First-principles data

* ZrSnTe (#129): r2SCAN+rVV10 density 7.68 g/cm³, energy above competing phases -51 meV/atom, cohesive energy 4.77 eV/atom, states at Fermi level 0.20 per eV per atom; vs experiment: density = 7.826 g/cm³ (tetragonal, calculated from X-ray cell)
* ZrMoO2(PO4)2 (P4/n): r2SCAN+rVV10 net moment 0.00 μB/atom
* Ge5Te2I2 (#164): r2SCAN+rVV10 density 5.27 g/cm³, cohesive energy 3.16 eV/atom, states at Fermi level 0.091 per eV per atom
* NaTiO(PO4) (#9): hybrid DFT (HSE06) theoretical least direct gap 4.91 eV
* Ca2PdH4 (#139): r2SCAN+rVV10 energy of formation -0.62 eV/atom
* MgAg5Zn4 (P21): DFT (r2SCAN) volume 16.0 Å³/atom
* Li3AuS2 (Ibam): hybrid DFT (HSE06) volume 17.1 Å³/atom; vs experiment: volume = 17.04 Å³/atom (153 K, diffraction)
* C5H4 (C2/m): hybrid DFT (HSE06) theoretical least direct gap 4.26 eV
* BaInSnH (#156): r2SCAN with independent particles and G0W0's gap, at long wavelengths long-wave birefringence by independent particles 0.775, long-wave refractive index by independent particles 3.78
* Ca3Y2Ti3O12 (Ia-3d): DFT (r2SCAN) energy of formation -3.53 eV/atom
* LiWO3 (R3c): DFT (r2SCAN) least plasma energy over polarisations 4.53 eV, share of sunlight that a flat surface absorbs 41 %, transmittance of daylight through a film 200 nm thick 9 %
* Hf2InC MAX phase (P63/mmc): DFT (PBEsol) phonon-limited resistivity at 300 K 12.2 μΩ cm; vs experiment: resistivity = 55 μΩ cm (211 MAX phase, 300 K)
* Ti3NiH4 (#123): DFT (r2SCAN) highest vibration at Γ, without the longitudinal shift 1380 cm⁻¹, lowest optical vibration 134 cm⁻¹, frequency of H in step with its own copies 1254 cm⁻¹
* ScAl2B6 (#191): DFT (r2SCAN) energy of formation -0.34 eV/atom
* rock-salt ThC (Fm-3m): PBEsol, Reuss's bound at 300 K Reuss bulk modulus at 300 K by PBEsol 137.9 GPa; vs experiment: bulk modulus = 125 GPa
* CsCu6P2 (#123): r2SCAN+rVV10, from the Fermi surface mean plasma frequency 4.37 eV